zircon-type O4SiZr, -0.75% uniaxial strain along [001] by DFT-PBEsol (remark: doubtful: the differences between the cells may be largely numerical noise or rounding) → direction-averaged hole mass m_h (harmonic mean) 2.181 m₀
B1 CV, at 10 GPa by GFN1-xTB (tight binding) → V/N 8.4 Å3/atom [experiment: CV (Fm-3m) at ambient pressure: volume = 9.14 Å³/atom (diffraction)]
HfZrO4 [P-4m2] by DFT-PBEsol → density ρ 8.422 g/cm3, mean nearest-neighbour distance 2.072 Å, length of lattice vector a 3.573 Å, cell length c 5.153 Å, mean distance d_avg of the 4 nearest atoms from the Zr site 2.073 Å
MoCo3GeSi3 [R3] by PET-OMat-S (machine-learned potential) → lowest zone-centre optic mode frequency (negative when imaginary) 115.6 cm⁻¹
B4Mo [Immm], +2% biaxial strain in the (001) plane by DFT-PBEsol → length of lattice vector a 3.001 Å, b-axis length 5.052 Å, cell length c 5.736 Å, density ρ 5.316 g/cm3, mean nearest-neighbour distance 1.860 Å, shortest B–X distance (X in the first shell) 1.775 Å [experiment: unstrained B4Mo (hexagonal): density = 6.18 g/cm³ (theoretical density from lattice)]
CsF6MnRb [F-43m] by DFT-PBEsol → total magnetic moment per atom 0.33 Bohr magnetons per atom
BiCa4Zn [P4mm] by PET-MAD-S 1.6 (machine-learned potential) → bulk modulus 27 GPa
CGe4Si4Ta [Imm2] by MACE-MPA-0 (machine-learned potential) → lowest zone-centre optic mode frequency (negative when imaginary) 30.66 cm⁻¹